Simulation summary

When TlLi2AsSe2S2 (Fmm2, #42) is calculated with HSE06, the formation energy from the elements is -0.69 eV/atom. We ran HSE06 on Zr3CAs (Cmcm) (remark: doubtful: it includes the strain energy of another functional's geometry) and found that its formation energy from the elements is -1.14 eV/atom. We ran vdW-DF3-opt1 on Cs2ZnSi (Cmcm) (remark: doubtful: it includes the strain energy of another functional's geometry) and found that its formation energy from the elements is -0.09 eV/atom. We ran PBEsol on Y2Ba2O5 (C2/m, #12) and found that its formation energy from the elements is -3.17 eV/atom. When ZrBrCl (P2_1/m, #11) is calculated with rVV10, the formation energy from the elements is -1.68 eV/atom. When ZrAgCu2LiSe4 (P-42m, #111) is calculated with PBEsol, the formation energy from the elements is -0.70 eV/atom. When InSbTe3 (P2/m, #10) is calculated with r2SCAN+D4 (remark: doubtful: it includes the strain energy of another functional's geometry), the formation energy from the elements is -0.26 eV/atom. We ran PBEsol on Lu6PS4 (Cmcm, #63) and found that its formation energy from the elements is -1.71 eV/atom. We ran LDA on Sn3TeSe3 (P2_1/m, #11) and found that its formation energy from the elements is -0.25 eV/atom. We ran LDA on Ir8Mg5CdSi2 (Amm2) (remark: doubtful: it includes the strain energy of another functional's geometry) and found that its formation energy from the elements is -0.43 eV/atom. We ran PBEsol on In3Rh4Mg (I4/mmm, #139) and found that its formation energy from the elements is -0.50 eV/atom. We ran r²SCAN on Co7Rh4Ru3 (P3m1, #156) (remark: doubtful: it includes the strain energy of another functional's geometry) and found that its formation energy from the elements is 0.10 eV/atom. We ran HSE06 on ScFe2Pt9 (P4/mmm) (remark: not the ground state) and found that its formation energy from the elements is -0.72 eV/atom. When Ga3PtSr (Cmcm, #63) is calculated with GAM (remark: doubtful: it includes the strain energy of another functional's geometry), the formation energy from the elements is -0.45 eV/atom. When Mg4Rb3CsP4 (I4mm, #107) is calculated with PET-OMat-S (machine-learned potential), the formation energy from the elements is -0.63 eV/atom. When TlInAl2Po4 (I422) is calculated with PET-MAD-S 1.6 (machine-learned potential), the formation energy from the elements is -0.31 eV/atom. When Nb5Ga3 (I4/mcm) is calculated with PBEsol, the formation energy from the elements is -0.37 eV/atom. Measurements on Nb5Ga3 (I4/mcm) find a formation enthalpy of -0.2747 eV/atom (powder, high-temperature direct synthesis calorimetry). We ran r²SCAN on Cd3Be2SSe4 (Imm2, #44) and found that its formation energy from the elements is -0.78 eV/atom. We ran r²SCAN on ZnCu6Au5 (Immm, #71) and found that its formation energy from the elements is -0.07 eV/atom. When AlAu2Hf3 (Fd-3m, #227) is calculated with mBEEF (remark: doubtful: it includes the strain energy of another functional's geometry), the formation energy from the elements is -0.55 eV/atom. When MgCs4As2 (R-3m, #166) is calculated with r²SCAN, the formation energy from the elements is -0.55 eV/atom. We ran r²SCAN on TlCsF2 (C2/m, #12) and found that its formation energy from the elements is -2.38 eV/atom. When PtCu2 (I41/amd) is calculated with MS-PBEl (remark: doubtful: it includes the strain energy of another functional's geometry), the formation energy from the elements is -0.14 eV/atom. We ran HSE06 on Ga2Ru8TaZr5 (P2/m, #10) (remark: doubtful: it includes the strain energy of another functional's geometry) and found that its formation energy from the elements is -0.86 eV/atom.